Compound & Space group & System & experiment & Method & Remark & Result \\
\hline
InBP$_2$ & No. 160 & uniaxial [1$\bar{1}$00] strain of +1.2% & - & rMS-RPBEl & - & theoretical band-gap energy 0.22 eV \\
wolframite-type ScTaO4 & P2/c & -3% uniaxial strain along [010] & - & DFT-HSE06 & - & volume 11.5 Å³/atom \\
Ga$_2$S$_2$Se & No. 9 & (001) plane strained biaxially by -2% & - & DFT-HSE06 & - & distance from Ga to its farthest first-shell neighbor 2.442 Å; ε$_{zz}$ (z normal to the (001) plane) 0.735 % \\
PdSn & No. 63 & - & - & BEEF-vdW & - & ΔE$_f$ -0.43 eV/atom \\
AgNi$_2$Ga & No. 123 & - & - & HISS & without LO-TO splitting & highest Γ-point phonon frequency 261 1/cm \\
Bi$_2$SeO$_6$ & No. 68 & - & - & DFT-PBEsol & - & theoretical band-gap energy 2.15 eV \\
ordered AgBTe$_{1.5}$Se$_{0.5}$ & No. 5 & - & - & DFT-PBEsol & - & harmonic mean of the directional hole effective masses 0.189 m_e; G$_H$ 23.59 GPa; aggregate Young's modulus Y (VRH) 62.79 GPa; ω$_{max}$(Γ) of the simulation cell 556.4 1/cm; ν$_{VRH}$ 0.331; polycrystalline longitudinal elastic wave velocity v$_l$ 3.762 km/s \\
Sr$_2$Pd & No. 139 & - & - & DFT-HSE06 & - & G$_H$ 12.13 GPa; aggregate Young's modulus Y (VRH) 30.84 GPa; elastic stiffness constant C$_{11}$ 61.18 GPa; elastic stiffness constant C$_{12}$ 4.97 GPa; elastic stiffness constant C$_{13}$ 9.01 GPa; elastic stiffness constant C$_{33}$ 37.78 GPa \\
La$_2$Au$_4$ZnGaIn$_2$ & No. 21 & - & - & DFT-r2SCAN & - & min. optical phonon freq. at Γ (imag. as negative) 33.44 1/cm \\
Na$_3$Ag$_3$As$_2$ & No. 166 & - & - & DFT-HSE06 & - & volume 23.8 Å³/atom \\
Pd$_2$AuCu$_3$ & No. 123 & - & - & DFT-PBEsol & - & volume 13.3 Å³/atom \\
Pb3CdTe4 & C2/m & - & - & DFT-r2SCAN & - & min. optical phonon freq. at Γ (imag. as negative) 30.63 1/cm \\
Ni$_6$AlAs & No. 123 & - & - & rev-vdW-DF2 & - & volume 11.2 Å³/atom \\
α-quartz GeO2 & P3121 & +2.25% shear strain between [1-100] and [11-20] & unstrained GeO2 (P42/mnm): electronic permittivity = 4.1 (in the basal plane); unstrained GeO2 (quartz, P3121): refractive index = 1.735 & DFT-r2SCAN & - & min. optical phonon freq. at Γ (imag. as negative) 119.4 1/cm; average high-frequency dielectric constant 2.950; long-wavelength refractive index n$_∞$ averaged over polarisation directions 1.718 \\
Ba$_3$Mg$_2$Cu$_2$P$_4$ & No. 164 & - & - & DFT-HSE06 & - & theoretical direct band gap 1.404 eV \\
InGaSSe$_2$ & No. 160 & - & - & HSE06+D3 & - & unit cell dimension a 3.878 Å; lattice constant c 28.53 Å; volumetric mass density 5.021 g/cm^3; avg. NN distance r$_{NN}$ 2.432 Å \\
NbRuCo$_2$ & No. 123 & under +4.5% shear between [001] and [110] & - & PET-MAD-S 1.6 (machine-learned potential) & - & total energy per atom referenced to zero strain 13.30 meV/atom; σ$_{shear}$ 7.391 GPa \\
SnGe & C2/m & - & - & optB86b-vdW & doubtful: it includes the strain energy of another functional's geometry & ΔE$_f$ 0.10 eV/atom \\
Cs3RhF6 & R-3 & - & - & DFT-r2SCAN & doubtful & electron effective mass 2.24 m_e \\
BaGaAs & No. 156 & - & - & DFT-r2SCAN & - & volume 28.6 Å³/atom \\
yttrium dicarbide (YC$_2$) & No. 191 & - & YC2 (I4/mmm): volume = 13.95 Å³/atom (diffraction) & DFT-PBEsol & - & volume 9.6 Å³/atom \\
ordered PbGe$_{0.6}$Si$_{0.4}$ & No. 160 & constrained to the Sn$_5$Ge$_3$Si$_2$ lattice & - & AM05 & doubtful & mean density of states in a window of roughly ±0.2 eV centred on E$_F$ 0.417 states/eV per atom \\
iron platinum (FePt) & No. 51 & - & FePt (CuAuI type, P4/mmm): ordered moment = 2.8 μB (for Fe, 300 K, ordered, moment parallel to c, neutron diffraction) & DFT (LDA) & - & mean density of states in a window of roughly ±0.4 eV centred on E$_F$ 0.945 states/eV per atom; maximum local spin moment 2.689 Bohr magnetons \\
ordered Hf$_{0.5}$Zr$_{0.5}$PtSe$_2$Te$_2$ & No. 12 & - & - & DFT-HSE06 & - & mean density of states in a window of roughly ±0.4 eV centred on E$_F$ 0.148 states/eV per atom \\
barium fluorosilicate (BaSiF$_6$) & No. 225 & - & - & SevenNet-0 (machine-learned potential) & - & min. optical phonon freq. at Γ (imag. as negative) -47.14 1/cm \\
HgCuSe$_2$ & No. 156 & - & - & DFT-PBEsol & - & theoretical band-gap energy 0.00 eV \\
Mg2Au3Sb & P-3m1 & on the lattice of Mg2Ir3Sb & - & HISS+SOC & - & theoretical band-gap energy 0.00 eV \\
Cu$_2$ZnCl$_4$ & No. 111 & - & - & DFT-r2SCAN & - & harmonic mean of the directional hole effective masses 2.043 m_e \\
B$_4$AsP$_3$ & No. 215 & - & - & PET-OMAD-S (machine-learned potential) & - & volume 12.0 Å³/atom \\
Ti$_2$VSi$_3$ & No. 38 & (100) plane strained biaxially by +0.8% & - & WC & - & mean density of states in a window of roughly ±0.2 eV centred on E$_F$ 0.679 states/eV per atom \\
LaCu5 & F-43m & - & - & SOGGA & without LO-TO splitting & highest Γ-point phonon frequency 287 1/cm \\
CrGeN$_2$ & No. 194 & - & - & DFT-PBEsol & - & volume 10.0 Å³/atom \\